Calculated properties

We ran DFT-PBE on HfPtSi2 (No. 26) (-3.6% biaxial strain in the (010) plane, other dimensions held) and found that its calculated electronic band gap is 0.00 eV.
In experiments on unstrained GaN (cubic, F-43m), the band gap is 3.3 eV. We ran HSE06@PBE on cubic GaN (+3% biaxial strain in the (001) plane, other dimensions held) and found that its calculated electronic band gap is 2.46 eV.
When B2NP (No. 160) is calculated with DFT-PBE, the calculated electronic band gap is 0.31 eV.
When GaB3N2As2 (No. 25) is calculated with HSE06@PBE, the calculated electronic band gap is 0.78 eV.
In the lab, In0.5Ga0.5N (alloy, wurtzite, P63mc) shows a band gap of 1.75 eV (film, 295 K, optical absorption). When GaInN2 (No. 156) (at 0.5 GPa) is calculated with B3LYP, the calculated electronic band gap is 1.53 eV.
Experiment gives NiSi (Pnma) a band gap of 0 eV (a metal, no gap). We ran optB88-vdW on NiSi (Pmmn) and found that its calculated electronic band gap is 0.00 eV.
When PtAl4 (No. 12) (at 10 GPa) is calculated with WC, the calculated electronic band gap is 0.00 eV.
We ran DFT-PBE on Hf2Zr3N5 (No. 166) (+3% biaxial strain in the (0001) plane) and found that its calculated electronic band gap is 0.00 eV.
In the lab, WP (B31, Pnma) at ambient pressure shows a band gap of 0 eV (a metal, no gap). When WP (No. 225) (at 2.5 GPa) is calculated with DFT-r2SCAN, the calculated electronic band gap is 0.00 eV.
When MgGe2ZrO5 (No. 156) is calculated with HSE06@PBE, the calculated electronic band gap is 2.35 eV.
When KLaTi2O6 (Pmm2) is calculated with DFT-PBE, the calculated electronic band gap is 2.13 eV.
We ran rev-vdW-DF2 on NiAsSe3 (No. 12) (-2.4% biaxial strain in the (001) plane) and found that its calculated electronic band gap is 0.00 eV.
When Si0.5Ge0.5 (alloy, amorphous) is measured, the optical gap is 1.45 eV (film, hydrogenated a-Si,Ge:H, about 50 at.% Ge, glow discharge, Tauc plot). When zinc-blende SiGe is calculated with DFT-HSE06, the calculated electronic band gap is 1.13 eV.
In the lab, Cd5ZnO6 (alloy, Fm-3m) shows an optical gap of 2.88 eV (film, optical absorption). We ran DFT-r2SCAN on Cd5ZnO6 (No. 164) and found that its calculated electronic band gap is 0.16 eV.
When SnGe3Se4 (No. 6) (+1% uniaxial strain along [100]) is calculated with HSE06@PBE, the calculated electronic band gap is 1.13 eV.
We ran DFT-r2SCAN on GaN5O14 (No. 82) (at 4.5 GPa) and found that its calculated electronic band gap is 2.40 eV.